DFT results

At the r²SCAN level, Ni₂Se₃ in R3̄m, no. 166 shows a mean density of states in a window of roughly ±0.2 eV centred on E_F of 0.602 states/eV per atom. At the GGA-PBEsol level, BaYCu2Sn2 in P-3m1 shows a mean density of states in a window of roughly ±0.2 eV centred on E_F of 0.449 states/eV per atom. According to rMS-RPBEl, ScZr4TiGe4 in P4/m has a mean density of states in a window of roughly ±0.2 eV centred on E_F of 0.911 states/eV per atom. According to GGA-PBEsol, cubic perovskite lanthanum ferrite has a mean density of states in a window of roughly ±0.2 eV centred on E_F of 0.481 states/eV per atom, a spin polarization near the Fermi level of -62.69 % and a maximum spin magnetic moment on a single atom of 2.247 μ_B. Experimentally, LaFeO3 (Pnma) has an ordered moment of 4.65 μB (for Fe, 43 K, neutron powder diffraction). According to GGA-PBEsol, Ni₅Ir₂Fe₃ in P3m1, no. 156 (+3% uniaxial strain along [0001]) has a mean density of states in a window of roughly ±0.2 eV centred on E_F of 1.326 states/eV per atom, a spin polarization near the Fermi level of -23.39 %, a maximum spin magnetic moment on a single atom of 2.567 μ_B, an E_strained − E_unstrained of 8.931 meV atom⁻¹ and an axial stress under uniaxial loading (tensile positive) of 8.263 GPa. At the revTPSS level, MnNbCo4 in F-43m shows a mean density of states in a window of roughly ±0.2 eV centred on E_F of 0.994 states/eV per atom, a spin polarization near the Fermi level of -52.86 % and a maximum spin magnetic moment on a single atom of 3.359 μ_B. According to GGA-PBEsol, Al₂Cd₂MgCa in P3̄m1, no. 164 has a mean density of states in a window of roughly ±0.2 eV centred on E_F of 0.408 states/eV per atom. According to GGA-PBEsol, hexagonal Pd₂Ge in P6̄2m, no. 189 has a mean density of states in a window of roughly ±0.2 eV centred on E_F of 0.243 states/eV per atom, a G_VRH of 45.05 GPa, a VRH-averaged elastic modulus E of 124.8 GPa, an elastic stiffness c11 of 244.5 GPa, an elastic stiffness c12 of 157.6 GPa and an elastic stiffness c13 of 169.1 GPa. According to WC, PtSi₄ in Ccce, no. 68 (at 7.5 GPa) has a mean density of states in a window of roughly ±0.2 eV centred on E_F of 0.115 states/eV per atom. At the HSEsol level, PdFe₃ in Pmmn, no. 59 shows a mean density of states in a window of roughly ±0.2 eV centred on E_F of 0.373 states/eV per atom, a spin polarization near the Fermi level of -39.52 % and a maximum spin magnetic moment on a single atom of 3.395 μ_B. According to r²SCAN, Ga3BP2Sb2 in Cm (+1.5% shear strain between [100] and [010]) has a mean density of states in a window of roughly ±0.2 eV centred on E_F of 0.025 states/eV per atom, an E_strained − E_unstrained of 0.806 meV atom⁻¹ and a τ of 0.807 GPa. According to r²SCAN, uranium nitride chloride in P4/nmm, no. 129 (+3% uniaxial strain along [001], other dimensions held) (remark: doubtful) has a mean density of states in a window of roughly ±0.2 eV centred on E_F of 0.510 states/eV per atom and a spin polarization near the Fermi level of 100 %. At the WC level, Fe₂WCSn in P4/mmm, no. 123 (on the lattice of Fe2CrCSn) shows a mean density of states in a window of roughly ±0.2 eV centred on E_F of 0.653 states/eV per atom, a spin polarization near the Fermi level of -27.86 % and a maximum spin magnetic moment on a single atom of 1.636 μ_B. At the r²SCAN level, GaRhLi₂ in F4̄3m, no. 216 shows a mean density of states in a window of roughly ±0.2 eV centred on E_F of 0.314 states/eV per atom and a mean Fermi speed of 8.201 10⁵ m/s. At the SCAN+rVV10 level, Bi₂CaCu₂Na₂ in R3̄m, no. 166 shows a mean density of states in a window of roughly ±0.2 eV centred on E_F of 0.110 states/eV per atom. According to r²SCAN, ZnPdRhHf in I4̄m2, no. 119 has a mean density of states in a window of roughly ±0.2 eV centred on E_F of 0.294 states/eV per atom and a mean Fermi speed of 6.881 10⁵ m/s.